{"formula": "rhombohedral Pb5Mg3S7Se", "sg": "R3m", "case": "(0001) biaxial strain, ε = +1.6%", "xc": "PET-MAD-S 1.6 (machine-learned potential)", "energy relative to the unstrained cell [meV/atom]": 3.444, "mean in-plane stress, positive in tension [GPa]": 1.447}
{"formula": "tetragonal Pb2LuAsO6", "sg": "P4/mmm", "xc": "PBEsol", "energy of formation [eV/atom]": -1.6}
{"formula": "hexagonal PbInAsI2", "sg": "P-6m2", "xc": "rVV10", "lowest optical phonon at the zone centre (negative if imaginary) [cm⁻¹]": -102.8}
{"formula": "defect chalcopyrite Al2HgSe4", "sg": "I-4", "case": "pressurized to 2 GPa", "xc": "PET-OMAD-S+D3(BJ) (machine-learned potential)", "volume [Å³/atom]": 23, "experiment": "Al2HgSe4 (I-4) at ambient pressure: volume = 24.99 Å³/atom (diffraction)"}
{"formula": "monoclinic Sn6SSe2Te3", "sg": "C2/m", "xc": "PBEsol", "lattice constant a [Å]": 7.463, "lattice constant b [Å]": 12.93, "lattice constant c [Å]": 7.419, "density [g/cm³]": 6.329, "mean distance to the nearest neighbour [Å]": 2.974, "β of the conventional cell [°]": 109.6}
{"formula": "FePd3B2", "sg": "Fmm2", "xc": "PBE", "remark": "not the ground state", "calculated band gap [eV]": 0.0}
{"formula": "rhombohedral ordered In0.5Ga0.5P0.75As0.25", "sg": "R3m", "case": "(0001) biaxial strain, ε = +3%", "xc": "PET-OMat-S+D3(BJ) (machine-learned potential)", "energy relative to the unstrained cell [meV/atom]": 16.99, "mean in-plane stress, positive in tension [GPa]": 3.720}
{"formula": "orthorhombic TiCrCN", "sg": "Pmmm", "case": "(001) biaxial strain, ε = +1.2%", "xc": "PBE", "longest distance from C to its first shell of neighbours [Å]": 2.150, "strain normal to the (001) plane [%]": -0.448}
{"formula": "In4P3As", "sg": "P-4m2", "xc": "SevenNet-l3i5 (machine-learned potential)", "volume [Å³/atom]": 27}
{"formula": "orthorhombic NiPt8Fe7", "sg": "Cmmm", "case": "pressurized to 8 GPa", "xc": "LDA (VWN)", "net moment [μB/atom]": 1.4}
{"formula": "orthorhombic ordered Hf1.5Zr1.5AlN", "sg": "Amm2", "case": "+3.6% biaxial (100) strain at constant perpendicular cell length", "xc": "PET-OMat-S (machine-learned potential)", "energy relative to the unstrained cell [meV/atom]": 40.37, "mean in-plane stress, positive in tension [GPa]": 9.567}
{"formula": "Al2TeSe", "sg": "R3m", "xc": "PBE+D4", "remark": "doubtful", "mean electron mass [m_e]": 0.39}
{"formula": "orthorhombic ordered Sn0.5Ge0.5O2", "sg": "Cmmm", "xc": "WC", "calculated smallest direct gap [eV]": 0.542}
{"formula": "monoclinic In2GeSiO7", "sg": "Cm", "xc": "WC", "energy of formation [eV/atom]": -2.0}
{"formula": "orthorhombic Sn2CoMgH6", "sg": "Amm2", "xc": "PBE", "calculated band gap [eV]": 0.0}
{"formula": "SiSn", "sg": "P-6m2", "xc": "PBE", "volume [Å³/atom]": 28}
{"formula": "trigonal AgKCl2", "sg": "P-3m1", "xc": "PW91", "hole mass (harmonic mean over directions) [m_e]": 1.587, "shear modulus (Hill average) [GPa]": 6.61, "Young's modulus (Hill average) [GPa]": 18.43, "elastic constant C11 [GPa]": 37.91, "elastic constant C12 [GPa]": 23.95}
{"formula": "tetragonal SnZrBa2Se6", "sg": "P4/mmm", "xc": "RPBE", "density of states within about 0.2 eV of the Fermi level [states/eV per atom]": 0.387}
{"formula": "tetragonal ordered NiSi0.25Ge0.75", "sg": "I4mm", "xc": "PBE", "lattice constant a [Å]": 4.645, "lattice constant c [Å]": 9.641, "density [g/cm³]": 7.677, "mean distance to the nearest neighbour [Å]": 2.372}
{"formula": "tetragonal ZrGeO4", "sg": "I41/a", "case": "(110) biaxial strain, ε = -1.2%", "xc": "HSE06@PBE", "calculated smallest direct gap [eV]": 6.086}
{"formula": "tetragonal CuO", "sg": "P42/mmc", "case": "in the AgO lattice", "xc": "PBEsol", "lowest optical phonon at the zone centre (negative if imaginary) [cm⁻¹]": 127.3}
{"formula": "tetragonal CdI2", "sg": "P42/nmc", "xc": "HSE06", "calculated band gap [eV]": 3.2, "experiment": "CdI2 (phase not stated): band gap = 3.5 eV"}
{"formula": "monoclinic Ni6PtIrSi8", "sg": "Pm", "xc": "PBEsol", "shortest distance from Pt to its first shell of neighbours [Å]": 2.362, "longest distance from Pt to its first shell of neighbours [Å]": 2.770}
{"formula": "tetragonal Ga2AgCuSe4", "sg": "I-4", "xc": "PBEsol", "volume [Å³/atom]": 23}
{"formula": "t-ZrO2", "case": "(110) biaxial strain, ε = -0.75%", "xc": "rigid-ion Morse (force field)", "remark": "doubtful", "energy relative to the unstrained cell [meV/atom]": 2.951, "mean in-plane stress, positive in tension [GPa]": -5.797}
{"formula": "orthorhombic HfGeSi2O8", "sg": "Cmm2", "xc": "RPBE", "energy of formation [eV/atom]": -2.2}
{"formula": "tetragonal CdPbSe2", "sg": "P4/mmm", "xc": "rVV10", "density of states within about 0.2 eV of the Fermi level [states/eV per atom]": 0.178, "mean Fermi velocity [10⁵ m/s]": 5.937}
{"formula": "BTaC2", "sg": "P3m1", "xc": "PBE", "volume [Å³/atom]": 10}
{"formula": "TaTiN2", "sg": "Imm2", "case": "+1% biaxial strain in the (010) plane", "xc": "PBE", "lattice constant a [Å]": 2.960, "lattice constant b [Å]": 5.585, "lattice constant c [Å]": 5.119, "density [g/cm³]": 10.08, "mean distance to the nearest neighbour [Å]": 2.203, "shortest distance from Ta to its first shell of neighbours [Å]": 2.201}
{"formula": "monoclinic Ta2ScLaO8", "sg": "Cm", "xc": "HSE06", "calculated smallest direct gap [eV]": 5.338}
{"formula": "monoclinic ordered Hf0.5Zr0.5SeTe", "sg": "P2/m", "xc": "PBEsol", "volume [Å³/atom]": 27}
{"formula": "β-Si3N4", "sg": "P63/m", "case": "+1% uniaxial strain parallel to [0001]", "xc": "PBEsol", "static permittivity": 8, "experiment": "unstrained Si3N4 (β, P63/m): static permittivity = 7.9 (ceramic, 298 K)"}